Ga3Al2P2As3 (space group Imm2) by GGA-PBE → unit-cell edge length a 3.994 Å, lattice parameter b 19.95 Å, c lattice constant 5.642 Å
β-ZrSi by GGA-PBEsol → unit-cell edge length a 3.731 Å, lattice parameter b 9.886 Å, c lattice constant 3.745 Å, theoretical density 5.737 g cm⁻³, mean NN distance 2.578 Å, min. internuclear distance 2.432 Å; vs experimental value: a = 3.752, b = 9.9, c = 3.749 Å (powder, Debye-Scherrer X-ray diffraction, on the paper's own axes); ZrSi (phase not stated): density = 5.654 g/cm³ (X-ray)
Ta2NbC3 (space group I4/mmm), B substituting for C (next to 4 Nb and 2 Ta), 1 in every 15 substituted by GGA-PBEsol → unit-cell edge length a 3.146 Å, c lattice constant 13.38 Å, average distance from the dopant site to its 6 nearest neighbors 2.235 Å, change in average atomic volume 0.518 %
SbTe (space group P-3m1), Bi substituting for Sb (site 3 of 3), 4.17% Bi-doped by PBE+D3(BJ) → unit-cell edge length a 4.304 Å, c lattice constant 23.36 Å, average distance from the dopant site to its 3 nearest neighbors 2.999 Å, change in average atomic volume 0.484 %